DFT results

Crystal; Symmetry; System; Method; Remark; Volume per atom [Å³ per atom]; measured
TiAu₃NaTe₄; P4̄3m; -; SevenNet-l3i5 (machine-learned potential); -; 32; -
NiPt₂W; I4̄m2; -; hybrid DFT (HSE06); -; 14; -
ZnNb₄SiC₂; P6̄m2; -; hybrid DFT (HSE06); -; 14; -
CoNbSi; P4/nmm; -; rMS-RPBEl; -; 13; -
AlBr₂I; P1̄; -; PET-OMat-S+D3(BJ) (machine-learned potential); -; 37; -
PbZrO3; Ima2; -; hybrid DFT (HSE06); -; 15; PbZrO3 (Pbam): volume = 14.25 Å³/atom (300 K, diffraction)
ScBaLiSb₂; I4̄m2; -; hybrid DFT (HSE06); -; 30; -
Ge₂PN₃; P2₁; -; DFT (PBEsol); doubtful; 11; -
ZnAuHf₄N₂; P6̄m2; -; hybrid DFT (HSE06); -; 16; -
BaN2; C2/c; -; HISS+SOC; -; 18; volume = 18.37 Å³/atom (295 K, diffraction)
rhombohedral BiBaO₃; R3̄; uniaxial strain ∥ [0001]: -1.6%; hybrid DFT (HSE06); -; 16; unstrained BiBaO3 (R-3): volume = 16.58 Å³/atom (diffraction)
Zn₅MgO₆; C222; -; PET-OMAD-S (machine-learned potential); -; 12; -
La2Rh6BC; Fm-3m; -; DFT (r2SCAN); -; 15; -
PbSn3SeS3; Amm2; -; SOGGA11; -; 24; -
Cu₂Nb; P6/mmm; -; r2SCAN+rVV10; -; 14; -
Zr₃Se₂; I4/mmm; -; r2SCAN+rVV10; -; 22; -
ZnGaAsS; R3m; +0.75% biaxial strain in the (0001) plane; DFT (PBEsol); -; 21; -
Al₃GaP₃Sb; Cm; pressurized to 2 GPa; DFT (LDA); -; 21; -
Hf₂N₂S; Immm; -; DFT (PBEsol); -; 16; -
ThSi2-type YSi₂; -; -; DFT (r2SCAN); -; 19; YSi2 (P6/mmm): volume = 17.53 Å³/atom (diffraction)
ZnTaMg; P4/nmm; -; r2SCAN+SOC; -; 17; -
Rh₂CaSrGe₂; P4mm; -; PET-OMat-S (machine-learned potential); -; 22; -
In₂AgSr; R3m; -; DFT (r2SCAN); -; 29; -
IrLa₂Ca; R3m; pressurized to 2 GPa; hybrid DFT (HSE06); -; 35; -
Zr₂Ge; I4/mcm; -; optB86b-vdW; -; 20; -
CuAu₃; P6₃/mmc; -; vdW-DF3-opt1; -; 16; CuAu3 (Pm-3m): volume = 17.07 Å³/atom (diffraction)
SnKP; P3m1; -; DFT (r2SCAN); -; 30; -
AlInCu₂SSe₃; P1; -; MACE-MPA-0+D3(BJ) (machine-learned potential); -; 22; -
SnBaTe; P6̄m2; -; N12; -; 34; -
Pt₅CoMo₂; Amm2; -; DFT (PBEsol); -; 14; -
LiBeSb; P4/nmm; -; PET-MAD-S 1.6 (machine-learned potential); -; 17; LiBeSb (P63mc): volume = 16.78 Å³/atom (diffraction)
TlRuBa₂O₆; Fm3̄m; -; hybrid DFT (HSE06); not the ground state; 14; -